At the r²SCANh level, rock-salt HfC (space group Fm-3m) shows a c$_{33}$ of 530 GPa, a c$_{44}$ of 197 GPa and a c$_{66}$ of 197 GPa. Experimentally, it has a C44 of 180 GPa.
According to r²SCAN+D4, Li$_2$SiO$_3$ (space group Cmc2$_1$, orthorhombic) has a cell volume per atom of 9.7 Å³/atom. Measurements on it find a volume of 9.84 Å³/atom (diffraction).
At the LDA level, francisite (BiCu$_3$O$_2$(SeO$_3$)$_2$Cl) (remark: of the electrons alone, at long wavelengths) shows a RI of 3.02 and an optical birefringence of 0.843.
According to rVV10, perovskite NaMgF$_3$ (space group Pnma, orthorhombic) has a K$_0$ of 74 GPa. When it is measured, the bulk modulus is 75.7 GPa (perovskite, 298 K, adiabatic, Voigt-Reuss-Hill average).
According to revTPSS, CoBr2 (space group P-3m1) (remark: it relaxed far from the starting structure) has a cell parameter a of 3.732 Å and a c of 7.765 Å. Experimentally, it has a = 3.7, c = 6.13 Å (CdI2 type (C6)).
At the an optimally tuned hybrid with spin-orbit coupling level, perovskite LaInO$_3$ (on the r2SCAN structure) shows a calculated smallest direct gap of 4.80 eV.
According to HSEsol, chlorargyrite (AgCl) has a cell volume per atom of 20.6 Å³/atom. When it is measured, the volume is 21.33 Å³/atom (diffraction).
According to r2SCAN, orthorhombic CaGeO$_3$ perovskite has a cell parameter a of 5.293 Å, a cell parameter along the b axis of 7.455 Å and a c of 5.266 Å. Measurements on it find a = 5.27, b = 7.447, c = 5.261 Å (single crystal, 295 K, single-crystal X-ray diffraction, on the paper's own axes).
According to HSE06, antifluorite Mg$_2$Ge has a calculated smallest direct gap of 1.72 eV. Experimentally, it has a smallest direct gap of 1.64 eV.
According to rev-vdW-DF2, zircon GdVO$_4$ (remark: in its own antiferromagnetic order) has a net magnetic moment μ of 0.00 μB/atom.
According to r²SCAN-L, rock-salt ZrN (space group Fm-3m) has an E$_f$ of -1.85 eV atom⁻¹. As measured, ZrN (Fm-3m) has a formation enthalpy of -365.3 kJ/mol (298 K, NIST-JANAF thermochemical tables).
According to PBE, L21 Co$_2$FeGa has a cell volume per atom of 11.7 Å³/atom. Measurements on it find a volume of 11.80 Å³/atom (diffraction).
According to PBE, defect chalcopyrite HgGa$_2$S$_4$ (space group I-4, tetragonal) has an E$_f$ of -0.55 eV atom⁻¹.
According to PBE0, YTe$_3$ (space group Cmcm, orthorhombic) has an E$_f$ of -1.05 eV atom⁻¹.
At the revTPSS level, ScMn$_2$ Laves phase shows a cell parameter a of 4.833 Å and a c of 8.092 Å. Experiment gives it a = 5.03, c = 8.19 Å (MgZn2 type (C14)).
According to vdW-DF2, Zn$_2$SiO$_4$ (space group R-3, rhombohedral) has an E$_f$ of -2.23 eV atom⁻¹. Experiment gives it a formation enthalpy of -1636.7 kJ/mol (298 K).